r²SCAN gives SrPdSi in P213 a volume of 23 Å^3/atom.
r²SCAN gives H1 Pt1 Th1 in P2₁/m an occupation n_1s per H atom of 1.1 and a barycentre of the filled part of the H 1s band referenced to the Fermi energy of -5.00 eV.
r²SCAN gives Ba2 O7 V2 in P1̄ a ⟨q_Bader⟩(Ba) of 1.66 e, a ⟨q_Bader⟩(V) of 2.26 e and a ⟨q_Bader⟩(O) of -1.12 e.
r²SCAN predicts that Cs1 In1 K2 O3 in C2/m has a hole effective mass mh* at 10° to the [101̄] axis of 11 m_e, an effective hole mass parallel to b of 12 m_e and a hole effective mass mh* at 7° to the [101] axis of 17 m_e.
r²SCAN predicts that Ga1 Sc1 Zn1 in P6₃/mmc has a reflectance dip wavelength of 440 nm and a reflectivity at the bottom of the spectral dip of 41 %.
r²SCAN gives Cu1 Mn4 Ni1 Se8 in F4̄3m a K0 of 69 GPa.
r²SCAN gives Er3 Fe1 Ge3 in Cmcm an Er 5d projected DOS at the Fermi level (states/eV per Er atom) of 0.75, a Fe 3d projected DOS at the Fermi level (states/eV per Fe atom) of 0.63, a Ge 4s projected DOS at the Fermi level (states/eV per Ge atom) of 0.016 and a Ge 4p projected DOS at the Fermi level (states/eV per Ge atom) of 0.16.
r²SCAN gives La1 Rh5 in Imma an intraband plasma frequency of 3.08 eV, a r.m.s. Fermi speed of 2.30 ×10⁵ m/s, a product of resistivity and mean free path of 13.0 ×10⁻¹⁶ Ω m², a lowest Drude plasma frequency of 3.05 eV, a largest principal plasma frequency of 3.12 eV and a resistivity–mean free path product along the best axis of 12.7 ×10⁻¹⁶ Ω m².
r²SCAN predicts that Ni1 Si3 Zr2 in Fmmm has a zz component of the Ni electric-field-gradient tensor in its principal axis system of -4.72 ×10²¹ V/m², a η of the EFG at Ni of 0.07, a magnitude of e²qQ/h at the Ni site of 18.5 MHz and a highest ν_NQR(Ni) of 9.25 MHz.
r2SCAN+rVV10 predicts that the 119Sn nuclear gamma resonance (NGR) spectrum of Ca1 Cd1 Cl6 Sn1 in P3̄1c has a Sn isomer shift relative to CaSnO₃ or SnO₂ of 4.38 mm/s, an electric quadrupole splitting at the tin nucleus of -0.04 mm/s, a zz component of the Sn electric-field-gradient tensor in its principal axis system of 0.49 ×10²¹ V/m² and a η of the EFG at Sn of 0.00.
r²SCAN gives Al5 Ca1 Cu6 in Fddd a Ca 3d projected DOS at the Fermi level (states/eV per Ca atom) of 0.31, a Cu 3d projected DOS at the Fermi level (states/eV per Cu atom) of 0.069 and an Al 3p projected DOS at the Fermi level (states/eV per Al atom) of 0.26.
r²SCAN gives Ag1 Ir1 O6 Pt1 in P3̄1c a shear modulus of 35.5 GPa, an E of 95.6 GPa, a Poisson ratio (ν) of 0.34, a mass density of 9.03 g/cm3, a bulk modulus of elasticity of 85.3 GPa and a universal anisotropy index A^U of 2.9.
r²SCAN predicts that Ho1 P3 Zn3 in P6₃/mmc has an occupation n_5d per Ho atom of 2.1, an occupation n_3d per Zn atom of 10, a centroid of the occupied Zn 3d PDOS (E_VBM = 0) of -7.55 eV, an occupation n_3p per P atom of 4.5 and a centroid of the occupied P 3p PDOS (E_VBM = 0) of -3.22 eV.
r²SCAN predicts that Sb2 Sn1 Ti4 in I4̄2d has a resistivity × MFP, worst axis of 47.1 ×10⁻¹⁶ Ω m².
r²SCAN gives Ag2 Al1 Mg1 Zn1 in P3m1 an occupation n_4d per Ag atom of 9.8, a barycentre of the filled part of the Ag 4d band referenced to the Fermi energy of -5.68 eV, an occupation n_3d per Zn atom of 10, a barycentre of the filled part of the Zn 3d band referenced to the Fermi energy of -7.41 eV, an occupation n_3p per Al atom of 3.0 and a barycentre of the filled part of the Al 3p band referenced to the Fermi energy of -2.71 eV.
r²SCAN gives LaPd2Zn10 in Fmmm a ⟨q_Bader⟩(La) of 1.45 e, a ⟨q_Bader⟩(Pd) of -0.67 e and a ⟨q_Bader⟩(Zn) of -0.01 e.
HSE predicts that ordered Cs₀.₈Rb₀.₂H in R3̄m has a calculated E_gap of 3.3 eV.
r²SCAN gives SrMgRhCu in R3m a calculated E_gap of 0.0 eV.
r2SCAN+rVV10 predicts that rhombohedral Sb in R3̄m has a zz component of the Sb electric-field-gradient tensor in its principal axis system of -5.95 ×10²¹ V/m², a η of the EFG at Sb of 0.00, a magnitude of e²qQ/h at the Sb site of 78.1 MHz and a highest ν_NQR(Sb) of 23.4 MHz. Experimentally, it has a quadrupole coupling of 71.613 MHz (for Sb, for ¹²¹Sb, at 298 K, by nuclear quadrupole resonance, on a polycrystal) and an NQR frequency of 21.51 MHz (for Sb, for ¹²¹Sb, at room temperature, by pulsed nuclear quadrupole resonance, on a powder).
r²SCAN predicts that B2 Co1 Fe1 La1 in I4̄m2 has a K0 of 141 GPa.
r2SCAN+rVV10 gives BaSr3S4 in Cmmm a K/G of 1.58, a longitudinal elastic wave velocity (vl) of 5.00 km s⁻¹, a shear-wave speed cs of 2.93 km s⁻¹, a vm of 3.25 km s⁻¹, a Debye temperature TD of 316 K and a κL,min of 0.65 W/m-K.
r²SCAN predicts that Br2 Lu2 O5 Sr3 in I4/mmm has a volume of 19 Å^3/atom.
r²SCAN predicts that the 193Ir nuclear gamma resonance (NGR) spectrum of Ir1 La2 Rh1 in P2₁/m has an Ir Mössbauer isomer shift with respect to iridium metal of 2.39 mm/s.
r2SCAN+rVV10 predicts that Te4 Tl3 U1 in P2/c has a magnetic moment of 0.0 μB per atom.
r²SCAN predicts that O6 Pd3 Sc1 in Cmmm has a reflectance dip wavelength of 420 nm and a reflectivity at the bottom of the spectral dip of 34 %.
r²SCAN predicts that Fe1 Ni1 Pt2 in I4/mmm has an absorptive part of the interband relative permittivity at 3 eV of 16 and an absorptive part of the interband relative permittivity at 5 eV of 6.4.
r2SCAN+rVV10 shifted to the HSE06 gap predicts that Bi2 Rb3 Sm1 Te6 in C2/m (remark: 4f levels left out) has a calculated E_onset − Eg of 0.15 eV, an optical absorption edge at 10 μm⁻¹ (direct transitions only) of 2.53 eV, a coefficient of direct absorption for 589 nm light of 0.00 per μm and an ideal PCE at 0.5 μm absorber thickness (direct transitions only) of 12.2 %.
r2SCAN+U+rVV10 gives Br1 Cl2 Ti1 in Amm2 a magnetic moment of 0.0 μB per atom.
r²SCAN gives ordered Ba₀.₅Ca₀.₅Ga₂ in Imm2 a magnitude of e²qQ/h at the Ca site of 0.970 MHz and a highest ν_NQR(Ca) of 0.207 MHz.
r²SCAN predicts that V6Mo5Ir in Immm has an occupation n_3d per V atom of 3.9, a barycentre of the filled part of the V 3d band referenced to the Fermi energy of -1.93 eV, an occupation n_4d per Mo atom of 5.4, a barycentre of the filled part of the Mo 4d band referenced to the Fermi energy of -2.34 eV, an occupation n_5d per Ir atom of 7.8 and a barycentre of the filled part of the Ir 5d band referenced to the Fermi energy of -3.87 eV.
r2SCAN+rVV10 predicts that Br2 I1 Sr1 in C2/m has a volume of 41 Å^3/atom.
r²SCAN predicts that Ca1 In1 Mg2 in Pmmn has a lightness (L*) of 85, an a* (CIELAB colour) of 0.00, a b* value of 1 and a chroma (C*ab) of 1.